{"compound": "TaRuSb", "space_group": "F-43m", "method": "LDA", "lowest optical phonon at the zone centre (negative if imaginary) [cm⁻¹]": 165.4}
{"compound": "tetragonal GaAl2BN4", "space_group": "I-42m", "system": "+1.6% (100) biaxial strain", "method": "PBEsol", "Poisson's ratio (Hill average)": 0.227, "longitudinal speed of sound in a polycrystal [km/s]": 9.903, "transverse speed of sound in a polycrystal [km/s]": 5.882, "elastic Debye temperature [K]": 915.2}
{"compound": "trigonal Ti2MoCN2", "space_group": "P3m1", "method": "r2SCAN", "formation energy [eV/atom]": -1.21}
{"compound": "delta-titanium dihydride", "system": "+2% biaxial strain in (001), no Poisson relaxation", "method": "PBEsol", "resistivity times mean free path, ρλ (in the basal plane) [10⁻¹⁶ Ω m²]": 11.34, "resistivity times mean free path, ρλ (along c) [10⁻¹⁶ Ω m²]": 12.97, "energy relative to the unstrained cell [meV/atom]": 4.882, "mean in-plane stress, positive in tension [GPa]": 5.422}
{"compound": "cubic molybdenum", "space_group": "Im-3m", "method": "PW91", "density of states within about 0.2 eV of the Fermi level [states/eV per atom]": 0.622, "mean Fermi velocity [10⁵ m/s]": 8.071, "Drude plasma energy (mean over directions) [eV]": 8.908, "resistivity times mean free path, ρλ (mean over directions) [10⁻¹⁶ Ω m²]": 5.771, "measured": "plasma energy = 7.5 eV; Mo (Im-3m): product of resistivity and mean free path = 7.7 10⁻¹⁶ Ω m² (film, 295 K, by Fuchs' model, Fuchs-Sondheimer fit of resistivity against thickness)"}
{"compound": "tetragonal AlBN2", "space_group": "P-4m2", "system": "+1% (110) biaxial strain", "method": "optB88-vdW", "volume [Å³/atom]": 8.3}
{"compound": "rhombohedral TaSiC2", "space_group": "R-3m", "method": "r2SCAN", "resistivity times mean free path, ρλ (in the basal plane) [10⁻¹⁶ Ω m²]": 11.72, "resistivity times mean free path, ρλ (along c) [10⁻¹⁶ Ω m²]": 9.066}
{"compound": "tetragonal ordered Ti0.25Zr0.75N", "space_group": "I4/mmm", "method": "PBEsol", "resistivity from phonons at 300 K (in the basal plane) [μΩ cm]": 18.37, "resistivity from phonons at 300 K (along c) [μΩ cm]": 17.64, "electron-phonon coupling constant λ": 0.842, "electrons' mean free path at 300 K [nm]": 3.913}
{"compound": "rhombohedral ordered Ga0.75Al0.25As", "space_group": "R3m", "method": "mBJ", "hole mass (harmonic mean over directions) [m_e]": 0.209}
{"compound": "rhombohedral NaNCO", "space_group": "R3m", "method": "WC", "calculated smallest direct gap [eV]": 4.703}
{"compound": "hexagonal Nb3MoN4", "space_group": "P-6m2", "method": "PET-OMat-S (machine-learned potential)", "elastic constant C44 [GPa]": 176.8, "Poisson's ratio (Hill average)": 0.279, "longitudinal speed of sound in a polycrystal [km/s]": 8.050, "transverse speed of sound in a polycrystal [km/s]": 4.457, "elastic Debye temperature [K]": 670.8}
{"compound": "cassiterite (stannic oxide)", "system": "+4.5% biaxial strain in (001), no Poisson relaxation", "method": "PBE+D3(BJ)", "energy relative to the unstrained cell [meV/atom]": 47.71, "mean in-plane stress, positive in tension [GPa]": 12.22}
{"compound": "rhombohedral ordered ZnS0.5Te0.5", "space_group": "R3m", "system": "-0.5% axial strain in the [0001] direction", "method": "Stillinger-Weber (force field)", "volume [Å³/atom]": 24.2}
{"compound": "anatase titania", "method": "PBEsol", "volume [Å³/atom]": 11.4, "measured": "volume = 11.37 Å³/atom (298 K, diffraction)"}
{"compound": "trigonal CaZn2Sb2", "space_group": "P-3m1", "method": "PBEsol", "density of states within about 0.2 eV of the Fermi level [states/eV per atom]": 0.049, "elastic constant C11 [GPa]": 92.47, "elastic constant C12 [GPa]": 36.43, "elastic constant C13 [GPa]": 29.25, "elastic constant C33 [GPa]": 77.32, "elastic constant C44 [GPa]": -1.63}
{"compound": "hexagonal Mo3Rh", "space_group": "P-6m2", "method": "PET-OMat-S (machine-learned potential)", "remark": "without LO-TO splitting", "highest zone-center phonon [cm-1]": 223}